Calculated properties

## FeCl₂ in C2/m, no. 12, +1.5% axial strain along [010] at fixed cross-section
rev-vdW-DF2 results
remark: not the ground state
net magnetic moment: 0.00 μB per atom
experiment: unstrained FeCl2 (R-3m): saturation moment per atom 1.467 μB (single crystal, in a saturating field, 4.2 K, saturation magnetisation above the metamagnetic transition)

## Si₂TiO₆ in I4/mmm, no. 139
GGA-PBEsol results
density: 4.455 g/cm³
mean distance to the nearest neighbour: 1.989 Å
lattice constant a: 3.269 Å
lattice constant c: 13.95 Å
mean distance from the Si site to its 8 nearest neighbours: 1.986 Å